formula & space group & system & functional & remark & highest optical phonon frequency at Γ [cm^-1] & experiment \\
\hline
GaSF & R3m & at 6 GPa & rVV10 & without LO-TO splitting & 601 & - \\
Al5P2As3 & I-4m2 & - & PET-OMat-S (machine-learned potential) & without LO-TO splitting & 438 & - \\
ordered Ta₀.₂₅Nb₀.₇₅Mo & Pmmm & uniaxially strained by -0.8% along [010] & r²SCAN & without LO-TO splitting & 256 & - \\
LiInTe₂ & P3̄m1 & pressurized to 4 GPa & MACE-MPA-0 (machine-learned potential) & without LO-TO splitting & 264 & - \\
CuNiSn4 & R-3m & - & r²SCAN & without LO-TO splitting & 159 & - \\
In₄Al₂PAs₅ & P3m1 & - & r²SCAN & without LO-TO splitting & 425 & - \\
Lu₂ZnTiO₆ & R3̄ & - & HSE & without LO-TO splitting & 728 & - \\
LaHfTaO₆ & P4₂nm & - & r²SCAN & without LO-TO splitting & 817 & - \\
YSi2 & P6/mmm & +1.6% uniaxial strain along [0001], other dimensions held & GGA-PBEsol & without LO-TO splitting & 415 & - \\
Ag₂InF₅ & Immm & - & r2SCAN+D3(BJ)-ATM & without LO-TO splitting & 577 & - \\
NaOsF₆ & R3̄m & - & HSE12 & without LO-TO splitting & 712 & - \\
ordered Sn₀.₄Si₀.₁Ge₀.₅ & Imm2 & biaxial ε_∥ = -1%, (010) plane & GGA-PBEsol & without LO-TO splitting & 343 & - \\
A-Gd₂O₃ & - & biaxial ε_∥ = -2.4%, (101̄0) plane & r²SCAN & without LO-TO splitting & 489 & unstrained Gd2O3 (Ia-3): highest zone-centre phonon = 569 cm⁻¹ (powder, Raman) \\
MgZnHg₄Se₄Te₂ & Cm & pressurized to 2 GPa & PET-MAD-S 1.6 (machine-learned potential) & without LO-TO splitting & 287 & - \\
Pd3Au & I4/mmm & -2.25% biaxial strain in the (100) plane, other dimensions held & PET-OMat-S (machine-learned potential) & without LO-TO splitting & 216 & - \\
YAl₂GaN₄ & Pmm2 & - & r²SCAN & without LO-TO splitting & 722 & - \\
Pd₂In & R3m & - & GGA-PBEsol & without LO-TO splitting & 208 & - \\
ordered Hg₀.₄Cd₀.₆S₀.₈Se₀.₂ & R3m & biaxial ε_∥ = +3%, (0001) plane & vdW-DF2 & without LO-TO splitting & 250 & - \\
LaScS₂ & P4/mmm & - & GGA-PBEsol & without LO-TO splitting & 334 & - \\
HfCu₂Si₂ & I4/mmm & - & GGA-PBEsol & without LO-TO splitting & 541 & - \\
MgNiCu & Imma & - & PET-OMat-S (machine-learned potential) & without LO-TO splitting & 330 & - \\
Sr₂ScTaO₆ & R3̄ & - & r2SCAN+D3(BJ)-ATM & without LO-TO splitting & 847 & - \\
ordered Mg₀.₂₅Cd₀.₅Hg₀.₂₅Te & I4̄2m & - & GGA-PBEsol & without LO-TO splitting & 247 & - \\
In2BNAs2 & Cm & - & r²SCAN & without LO-TO splitting & 956 & - \\
ordered LiInS₁.₅Se₀.₅ & C2 & - & PET-MAD-S 1.6 (machine-learned potential) & without LO-TO splitting & 370 & - \\
HfNi2Si2 & I4/mmm & - & MACE-MPA-0 (machine-learned potential) & without LO-TO splitting & 481 & - \\
TiIrSi & Pnma & - & r²SCAN & without LO-TO splitting & 459 & - \\
RhAl₃ & Cmcm & - & GGA-PBEsol & without LO-TO splitting & 411 & - \\
Rh4NiAu & P4/mmm & - & HSE & without LO-TO splitting & 263 & - \\
ordered Ga₀.₅Al₁.₅BP₃ & P3m1 & - & GGA-PBEsol & without LO-TO splitting & 749 & - \\
LaRh2Cu4 & I4/mmm & - & MACE-MPA-0 (machine-learned potential) & without LO-TO splitting & 238 & - \\
BaIrRhO₆ & P312 & uniaxially strained by +1% along [0001] & HSE & without LO-TO splitting & 723 & - \\